| Formula | Space group | Case | Method | Theoretical least direct gap [eV] | expt. |
|---|---|---|---|---|---|
| barium orthovanadate | R-3m, No. 166 | at the r²SCAN equilibrium geometry | B3LYP | 5.85 | optical gap = 3.57 eV (powder, diffuse reflectance edge) |